Simulation summary

Formula & Space group & System & Method & Remark & Result & lab value \\
\hline
ordered W₀.₇₅Mo₀.₂₅S₂ & P6̄m2 & +2.4% biaxial strain in the (0001) plane & PBE+D3(BJ) & - & V/N 18 Å^3/atom & - \\
W₃MoSe₆Te₂ & Pm & -2.4% biaxial strain in the (001) plane, other dimensions held & PBE+D3(BJ) & - & mean nearest-neighbor separation 2.550 angstrom; smallest first-neighbour distance of selenium 2.515 angstrom; largest Se–ligand distance in the first coordination shell 2.531 angstrom & - \\
Ge₅Si₂C₃ & Cm & at 12 GPa & r2SCAN & - & lattice parameter along the a axis 20.79 angstrom; b-axis lattice constant 2.783 angstrom; lattice parameter c 4.537 angstrom; calculated density 5.876 g/cc; mean nearest-neighbor separation 1.985 angstrom; smallest first-neighbour distance of germanium 1.887 angstrom & - \\
Bi₂Br₂ClI₃ & - & nanosheet & HSEsol & doubtful & electron affinity χ 4.0 eV & - \\
Bi5SbS9 & - & sheet & HSE06@PBE & - & calculated minimum direct band gap 1.703 eV & - \\
β-TaRu & - & - & LDA & - & DOS near EF (about ±0.2 eV) 1.500 states/eV per atom; average electron speed at the Fermi level 3.585 10⁵ m/s & - \\
alpha-gallium(III) nitride & - & - & LDA & - & V/N 11 Å^3/atom & volume 11.52 Å³/atom (diffraction) \\
CdTi₄P₄S & I4/mmm & at 16 GPa & PW91 & - & DOS near EF (about ±0.2 eV) 0.580 states/eV per atom & - \\
ordered Mo₀.₅W₀.₅O₃ & Amm2 & +0.8% biaxial strain in the (001) plane & PBE & - & V/N 15 Å^3/atom & - \\
Ru3RhAl4 & P4/mmm & P4/mmm order with 33% unlike pairs & LDA (VWN) & doubtful: it includes the strain energy of another functional's geometry & total-energy difference E − E(ordered Im3̄m) -3.853 meV atom⁻¹ & - \\
AgCu₂Al & R3m & at 1.5 GPa & r2SCAN & - & relative change in volume ΔV/V0 -1.082 % & - \\
zinc metavanadate & C2 & +1.5% biaxial strain in the (001) plane & PBEsol & doubtful: the k-points may have missed a band edge, or a crossing of bands & electron effective mass 4.09 m_e & - \\
HfZrNb₂O₈ & Pmm2 & - & MACE-MPA-0 (machine-learned potential) & - & V/N 11 Å^3/atom & - \\
CdNi2F8 & I422 & - & r2SCAN & - & net magnetic moment μ 0.2 Bohr magnetons per atom & - \\
SnSi₂O₆ & C2 & -1% uniaxial strain along [100] & rigid-ion Morse (force field) & doubtful: it relaxed to a cell whose proportions differ from the given one's by over 8% & strain energy 0.212 meV atom⁻¹; applied uniaxial stress (σ > 0 for tension) -0.408 GPa & - \\
fcc elemental silver & - & - & LDA & - & DOS near EF (about ±0.2 eV) 0.251 states/eV per atom; average electron speed at the Fermi level 14.72 10⁵ m/s; G_Hill 38.59 GPa; VRH Young's modulus 105.8 GPa; elastic constant C11 159.4 GPa; elastic constant C12 124.0 GPa & shear modulus 28 GPa (approximate), Young's modulus 78 GPa (approximate), C11 124 GPa (single crystal, 300 K), C12 91.5 GPa (single crystal, 293 K, ultrasonic) \\